Simulation summary

vdW-DF3-opt2 run on HfPt2S3Se3 (space group Cm) finished: hole mass (harmonic mean over directions) = 0.314 m_e
MACE-MPA-0 (machine-learned potential) run on Ba3SrTa2S9 (space group P-3m1) finished: volume = 27.5 Å³/atom
HSEsol run on alpha-cristobalite SiO2 (space group P41212), +2% uniaxial strain along [001] finished: computed smallest direct gap = 7.359 eV; vs experimental value: unstrained SiO2 (P42/mnm): optical gap = 8.75 eV (single crystal, 290 K, optical absorption threshold)
DFT-PBEsol run on CdSe (space group Fm-3m), (001)-plane biaxial strain: +2%, cell clamped out of plane (remark: without LO-TO splitting) finished: top optical phonon = 103 cm-1; vs experimental value: unstrained CdSe (wurtzite, P63mc): zone-centre TO phonon = 172 cm⁻¹ (E1 (E perpendicular to c))
DFT-HSE06 run on TaPtZn2 (space group P4mm) finished: volume = 15.2 Å³/atom
TM run on Pd3CuAu2In6 (space group R-3) finished: computed band gap = 0.00 eV
revM06 run on CsK2Br3 (space group Immm), at 4 GPa finished: computed smallest direct gap = 7.190 eV
SevenNet-l3i5 (machine-learned potential) run on Pd3Nb2O8 (space group P-1) finished: volume = 13.7 Å³/atom
PET-OMat-S+D3(BJ) (machine-learned potential) run on t-ZrO2, shear strain of +1.5% between the [100] and [001] directions finished: energy relative to the unstrained cell = 0.234 meV/atom, shear stress = 0.467 GPa
optPBE-vdW run on BeCdSeTe (space group Pmm2) (remark: without LO-TO splitting) finished: top optical phonon = 444 cm-1
DFT-PBEsol run on SnGe4O9 (space group C2) finished: static permittivity = 21.2
DFT (LDA) run on MAX-phase V2CGe, at a pressure of 6 GPa finished: density of states within about 0.2 eV of the Fermi level = 0.616 states/eV per atom
optB86b-vdW run on Co3Ga (space group Fm-3m) (remark: doubtful: the run may have ended in a false, metastable or unconverged electronic or spin state) finished: net moment = 0.06 μB/atom
DFT-PBEsol run on NbNi2Zn (space group P4/mmm) finished: density of states within about 0.2 eV of the Fermi level = 0.571 states/eV per atom, mean Fermi velocity = 4.186 10⁵ m/s, shear modulus (Hill average) = 75.92 GPa, Young's modulus (Hill average) = 200.8 GPa, elastic constant C11 = 272.5 GPa, elastic constant C12 = 132.3 GPa
PET-OMat-S (machine-learned potential) run on YZnAs (space group P-6m2) finished: energy of formation = -0.74 eV/atom
PBEsol+U run on 3R-LaCuO2, (0001) plane strained biaxially by +2.4% finished: lowest optical phonon at the zone centre (negative if imaginary) = 112.5 cm⁻¹